First-principles data

formula  space group  observed  method  remark  formation enthalpy [eV/atom]
In2Ga2AsP3  Pmm2  -  PET-OMat-S (machine-learned potential)  -  -0.29
intermetallic CaLu₂Ru  No. 123  -  PET-OMat-S (machine-learned potential)  -  -0.27
Ca₂PtN₂ (calcium platinum nitride)  No. 139  -  PBEsol  -  -0.76
Cd₅MgS₄Se₂  No. 25  -  rev-vdW-DF2  doubtful: it includes the strain energy of another functional's geometry  -0.78
B2 ScZn  No. 221  formation enthalpy -83 kJ/mol (298 K, high-temperature direct synthesis calorimetry)  PBEsol  -  -0.39
intermetallic Au₄Li  No. 139  -  PBEsol  -  -0.20
YAgCuSi₂ (yttrium silver copper silicide)  No. 119  -  LDA  -  -0.56
MgHgZn₃Te₅ (magnesium mercury zinc telluride)  No. 160  -  PBEsol  -  -0.41